{"compound": "BC8 silicon", "measured": "density 2.559 g/cm³ (Si-III (gamma), cubic, metastable, after pressure release), a = 6.628 Å (polycrystal, X-ray diffraction)", "method": "GGA-PBEsol", "D_calc [g/cm³]": 2.583, "⟨dNN⟩ [Å]": 2.343, "unit-cell parameter a [Å]": 6.611, "average distance from the Si site to its 4 nearest neighbors [Å]": 2.367}
{"compound": "GeO2", "space_group": "P21", "measured": "GeO2 (α): density 6.239 g/cm³", "method": "GGA-PBEsol", "D_calc [g/cm³]": 3.549, "unit-cell parameter a [Å]": 5.034, "lattice parameter b [Å]": 8.624, "c [Å]": 5.164, "conventional-cell β [deg]": 119.1}
{"compound": "C2Ge2HfSi3", "space_group": "P-4m2", "method": "r²SCAN", "D_calc [g/cm³]": 5.929, "⟨dNN⟩ [Å]": 2.130, "unit-cell parameter a [Å]": 3.098, "c [Å]": 12.61, "average distance from the Hf site to its 4 nearest neighbors [Å]": 2.762}
{"compound": "Cs3F4Rb", "space_group": "Im-3m", "method": "GGA-PBEsol", "D_calc [g/cm³]": 5.229, "⟨dNN⟩ [Å]": 3.068, "unit-cell parameter a [Å]": 7.086, "average distance from the F site to its 8 nearest neighbors [Å]": 3.068}
{"compound": "Lu4NO3", "space_group": "Pm-3m", "method": "r²SCAN", "D_calc [g/cm³]": 12.32, "⟨dNN⟩ [Å]": 2.341, "unit-cell parameter a [Å]": 4.682, "average distance from the Lu site to its 6 nearest neighbors [Å]": 2.341}
{"compound": "VW3S4Te4", "space_group": "P3m1", "method": "r2SCAN+rVV10", "D_calc [g/cm³]": 7.976, "⟨dNN⟩ [Å]": 2.538, "unit-cell parameter a [Å]": 3.372, "c [Å]": 26.23, "average distance from the W site to its 6 nearest neighbors [Å]": 2.534}
{"compound": "Au6In2Ag", "space_group": "C2/m", "method": "r²SCAN", "D_calc [g/cm³]": 15.13, "⟨dNN⟩ [Å]": 2.860, "unit-cell parameter a [Å]": 5.111, "lattice parameter b [Å]": 14.99, "c [Å]": 4.989, "conventional-cell β [deg]": 119.3}
{"compound": "AuGa4PdZr2", "space_group": "Amm2", "method": "r²SCAN", "D_calc [g/cm³]": 9.245, "⟨dNN⟩ [Å]": 2.619, "unit-cell parameter a [Å]": 6.422, "lattice parameter b [Å]": 4.204, "c [Å]": 10.18, "average distance from the Zr site to its 17 nearest neighbors [Å]": 3.176}
{"compound": "O6SnV2", "space_group": "C2/c", "method": "r²SCAN", "D_calc [g/cm³]": 5.159, "⟨dNN⟩ [Å]": 1.774, "unit-cell parameter a [Å]": 16.24, "lattice parameter b [Å]": 4.621, "c [Å]": 5.441, "conventional-cell β [deg]": 93.06}
{"compound": "Al2GaN5Sc2", "space_group": "R-3m", "method": "HSE", "D_calc [g/cm³]": 4.870, "⟨dNN⟩ [Å]": 2.111, "unit-cell parameter a [Å]": 3.025, "c [Å]": 36.61, "average distance from the Al site to its 6 nearest neighbors [Å]": 2.087}
{"compound": "Pb4Al6O12Te", "space_group": "I-43m", "method": "HSE", "D_calc [g/cm³]": 5.216, "⟨dNN⟩ [Å]": 1.946, "unit-cell parameter a [Å]": 9.414, "average distance from the Pb site to its 3 nearest neighbors [Å]": 2.501}
{"compound": "KLaO6Sn2", "space_group": "P4/mmm", "method": "GGA-PBEsol", "D_calc [g/cm³]": 6.339, "⟨dNN⟩ [Å]": 2.185, "unit-cell parameter a [Å]": 4.048, "c [Å]": 8.176, "average distance from the Sn site to its 6 nearest neighbors [Å]": 2.046}
{"compound": "AlAs2Ga4Sb3", "space_group": "R3m", "method": "r²SCAN", "D_calc [g/cm³]": 5.130, "⟨dNN⟩ [Å]": 2.539, "unit-cell parameter a [Å]": 4.222, "c [Å]": 51.64, "average distance from the Ga site to its 4 nearest neighbors [Å]": 2.587}
{"compound": "magnesium titanate (MgTiO3)", "space_group": "R32", "system": "ordering with R32 symmetry, 75% of pairs unlike", "measured": "MgTiO3 (hexagonal, R-3): density 4 g/cm³ (approximate)", "method": "HSE", "D_calc [g/cm³]": 3.938, "⟨dNN⟩ [Å]": 1.966}
{"compound": "Sr2AuHg3", "space_group": "Imm2", "method": "r²SCAN", "D_calc [g/cm³]": 9.642, "⟨dNN⟩ [Å]": 3.037, "unit-cell parameter a [Å]": 4.980, "lattice parameter b [Å]": 7.874, "c [Å]": 8.556, "average distance from the Hg site to its 3 nearest neighbors [Å]": 2.875}
{"compound": "Ta3Co3Al2", "space_group": "R32", "method": "r²SCAN", "D_calc [g/cm³]": 11.36, "⟨dNN⟩ [Å]": 2.484, "unit-cell parameter a [Å]": 7.080, "c [Å]": 7.813, "average distance from the Ta site to its 12 nearest neighbors [Å]": 2.764}
{"compound": "BaMn4O8Sr", "space_group": "P-31m", "method": "r²SCAN", "D_calc [g/cm³]": 4.526, "⟨dNN⟩ [Å]": 1.987, "unit-cell parameter a [Å]": 5.524, "c [Å]": 7.950, "average distance from the Mn site to its 4 nearest neighbors [Å]": 1.876}
{"compound": "Cu2PbS2Se2Zn", "space_group": "P1", "method": "r²SCAN", "D_calc [g/cm³]": 5.806, "⟨dNN⟩ [Å]": 2.362, "unit-cell parameter a [Å]": 5.614, "lattice parameter b [Å]": 5.631, "c [Å]": 6.880, "average distance from the Pb site to its 4 nearest neighbors [Å]": 2.660}
{"compound": "Al6Ti5", "space_group": "Cmmm", "method": "r²SCAN", "D_calc [g/cm³]": 3.731, "⟨dNN⟩ [Å]": 2.631, "unit-cell parameter a [Å]": 4.218, "lattice parameter b [Å]": 28.41, "c [Å]": 2.980, "average first-shell bond length around the Al site [Å]": 2.542}
{"compound": "CoFeMnPd", "space_group": "I-4m2", "method": "GGA-PBEsol", "D_calc [g/cm³]": 9.502, "⟨dNN⟩ [Å]": 2.563, "unit-cell parameter a [Å]": 3.676, "c [Å]": 7.143, "average distance from the Co site to its 12 nearest neighbors [Å]": 2.575}
{"compound": "ScNiGa", "space_group": "P-62m", "method": "r²SCAN", "D_calc [g/cm³]": 6.223, "⟨dNN⟩ [Å]": 2.561, "unit-cell parameter a [Å]": 6.794, "c [Å]": 3.471, "average distance from the Ni site to its 9 nearest neighbors [Å]": 2.622}
{"compound": "pyrochlore yttrium zirconate", "system": "[001] axis strained uniaxially by +2.4%", "method": "HSE", "D_calc [g/cm³]": 5.398, "⟨dNN⟩ [Å]": 2.134, "minimum first-shell distance around Y [Å]": 2.277, "d_max from Y to its first coordination shell [Å]": 2.516, "average strain perpendicular to the loading direction [%]": -0.564}
{"compound": "BaSrH2Br4", "space_group": "P1", "system": "P1 order with 50% unlike pairs", "method": "r²SCAN", "D_calc [g/cm³]": 3.966, "⟨dNN⟩ [Å]": 2.450, "unit-cell parameter a [Å]": 7.739, "lattice parameter b [Å]": 8.476, "c [Å]": 11.51}
{"compound": "Cu2O2SSb2Se", "space_group": "P4mm", "method": "r2SCAN+D3(BJ)", "D_calc [g/cm³]": 6.904, "⟨dNN⟩ [Å]": 2.307, "unit-cell parameter a [Å]": 3.763, "c [Å]": 8.724, "average distance from the Sb site to its 4 nearest neighbors [Å]": 2.243}